Calculated properties

1. Al3Ga2P5 (space group R3m), (11-20) slab, slab thickness = 3.9 Å: HSEsol theoretical lowest direct band-gap energy E_dir 2.968 eV
2. Ge2SeTe (space group P2_1/m), freestanding sheet, N = 2 layers: rev-vdW-DF2 (remark: doubtful: the cells may differ in a second way, such as a distortion that only some of them made, so their differences needn't come from the stated change) theoretical lowest direct band-gap energy E_dir 0.448 eV
3. Al3PAs2 (space group P6_3mc): hybrid DFT (HSE06) theoretical lowest direct band-gap energy E_dir 2.617 eV, mh* (harmonic average over directions) 0.339 m₀
4. ZrNH (space group F-43m), (110) slab, slab thickness = 7.0 Å: DFT (PBEsol) theoretical lowest direct band-gap energy E_dir 1.592 eV
5. La2Si2O7 (space group C2/m), (110) slab, slab thickness = 11.4 Å: DFT (PBEsol) theoretical lowest direct band-gap energy E_dir 4.090 eV
6. Al3In2P5 (space group R3m), (11-20) slab, slab thickness = 8.0 Å: hybrid DFT (HSE06) theoretical lowest direct band-gap energy E_dir 2.317 eV
7. TlSbF6 (space group C2/m), (100) surface, 15.3 Å film: hybrid DFT (HSE06) theoretical lowest direct band-gap energy E_dir 5.578 eV
8. Hf2Se3Te (space group Pm), freestanding sheet, 1L: HSE06+D3 theoretical lowest direct band-gap energy E_dir 0.727 eV
9. MgSeO4 (space group I-4), (100) slab, slab thickness = 13.5 Å: N12-SX theoretical lowest direct band-gap energy E_dir 5.453 eV
10. AlGa4P3As2 (space group R3m): HISS+SOC theoretical lowest direct band-gap energy E_dir 2.338 eV
11. LiGaSi (space group F-43m): r2SCAN+D3(BJ)-ATM+SOC theoretical lowest direct band-gap energy E_dir 1.698 eV
12. α-NaSbS2, (001) slab, slab thickness = 8.5 Å: HSEsol theoretical lowest direct band-gap energy E_dir 1.317 eV [measured: NaSbS2 (alloy, Fm-3m): smallest direct gap = 2.0 eV (film, optical absorption)]
13. InScN2 (space group Pmc2_1): TASK theoretical lowest direct band-gap energy E_dir 3.289 eV
14. Pd2SeS3 (space group Pc), freestanding sheet, N = 2 layers: hybrid DFT (HSE06) theoretical lowest direct band-gap energy E_dir 1.959 eV
15. SnGe2 (space group I4_1/amd), (001) slab, film thickness: 18.0 Å, termination: H: r2SCAN+D3(BJ)+SOC (remark: doubtful: the gap is so narrow that the bands may be crossed or inverted) theoretical lowest direct band-gap energy E_dir 0.098 eV
16. ZnSrO2 (space group Pnma): hybrid DFT (HSE06) theoretical lowest direct band-gap energy E_dir 3.848 eV [measured: ZnSrO2 (Pnma): band gap = 3.95 eV (nanostructure, optical absorption edge)]
17. tetragonal CaCl2, (101) slab, slab thickness = 13.9 Å: DFT (r2SCAN) theoretical lowest direct band-gap energy E_dir 5.767 eV [measured: bulk CaCl2 (Pnnm): band gap = 10.5 eV (single crystal, XPS and quantum yield)]
18. rutile-type SiO2, (100) slab, slab thickness = 6.3 Å: DFT (LDA) theoretical lowest direct band-gap energy E_dir 4.708 eV [measured: bulk SiO2 (P42/mnm): optical gap = 8.75 eV (single crystal, 290 K, optical absorption threshold)]
19. Mg2Cd3Se3Te2 (space group R3m), (11-20) surface, 8.8 Å film: DFT (r2SCAN) theoretical lowest direct band-gap energy E_dir 2.073 eV
20. InGaSe3 (space group C2/m), sheet, 1 layer: r2SCAN+D3(BJ) theoretical lowest direct band-gap energy E_dir 1.797 eV
21. AgYSe2 (space group P-42_1m), (100) slab, slab thickness = 9.9 Å: hybrid DFT (HSE06) theoretical lowest direct band-gap energy E_dir 2.389 eV
22. RbGeF2Cl (space group P2_1/m), (010) slab, slab thickness = 18.0 Å: PBEsol+D3(BJ) theoretical lowest direct band-gap energy E_dir 3.550 eV
23. In5NP2As2 (space group Cm), (010) surface, 8.2 Å film: HISS theoretical lowest direct band-gap energy E_dir 1.810 eV
24. ZnMg2O3 (space group Cmmm), (010) slab, slab thickness = 6.4 Å: r2SCAN+rVV10 theoretical lowest direct band-gap energy E_dir 3.422 eV
25. YFrO2 (space group P6_3/mmc), (11-20) slab, slab thickness = 8.9 Å: hybrid DFT (HSE06) theoretical lowest direct band-gap energy E_dir 2.399 eV
26. LuYO3 (space group R-3), (0001) slab, slab thickness = 9.9 Å: hybrid DFT (HSE06) theoretical lowest direct band-gap energy E_dir 3.742 eV
27. HgZrS2 (space group R-3m): HSE12s theoretical lowest direct band-gap energy E_dir 0.713 eV
28. ZnCd3MgTe5 (space group R3m), (11-20) slab, slab thickness = 4.5 Å: hybrid DFT (HSE06) theoretical lowest direct band-gap energy E_dir 2.955 eV
29. Al2In3P4As (space group Imm2), (010) slab, slab thickness = 8.1 Å: hybrid DFT (HSE06) theoretical lowest direct band-gap energy E_dir 2.171 eV
30. AlLiP2S6 (space group C2/c), freestanding sheet, 1L: HSEsol theoretical lowest direct band-gap energy E_dir 4.075 eV
31. trirutile Ta2ZnO6: DFT (r2SCAN) theoretical lowest direct band-gap energy E_dir 3.392 eV [measured: Ta2ZnO6 (Pbcn): band gap = 4.36 eV]
32. Al2GaAs2Sb (space group Imm2): r2SCAN+D3(BJ)-ATM theoretical lowest direct band-gap energy E_dir 1.398 eV